Calculated properties

V₇NiO₁₂F₄ (Cm); PBE+U; average volume per atom: 10.9 Å³ per atom
FeCoB₂ (Pmn2₁); SevenNet-0 (machine-learned potential); average volume per atom: 7.8 Å³ per atom
ScAlN2 (P-3m1); r²SCAN0; theoretical bandgap: 2.31 eV
Mn₂Co₂N (Cmmm), +1% uniaxial strain along [100]; PET-OMat-S (machine-learned potential); average volume per atom: 10.2 Å³ per atom
Pb₂Si₃C₅ (P3m1); LAK; hole effective mass mh* harmonically averaged over directions: 0.340 m_0
K2PbBr6 (P4/mnc); PET-MAD-S 1.6 (machine-learned potential); enthalpy of formation: -1.35 eV/atom
Pt₄GeSi₃ (Pmc2₁), -1% uniaxial strain along [010]; r²SCAN; lattice parameter along the a axis: 3.640 Å; b lattice parameter: 11.92 Å; lattice parameter c: 5.680 Å; density ρ: 12.63 g/cm³; mean nearest-neighbor separation: 2.427 Å; shortest Ge nearest-neighbour distance: 2.486 Å
cubic cobalt(II,III) oxide; GGA-PBE; average volume per atom: 9.5 Å³ per atom [experimental value: volume 9.43 Å³/atom (296 K, diffraction)]
YAgOS (I-4m2); RPBE; average volume per atom: 19.1 Å³ per atom
NaLiTa₂O₆ (R32); GGA-PBEsol; hole effective mass mh* harmonically averaged over directions: 2.483 m_0
CuGe₃Se₃Te (P4/mmm); GGA-PBE; theoretical bandgap: 0.00 eV
Li4AlTaO6 (Amm2), +1.5% biaxial strain in the (100) plane; LDA; theoretical bandgap: 3.07 eV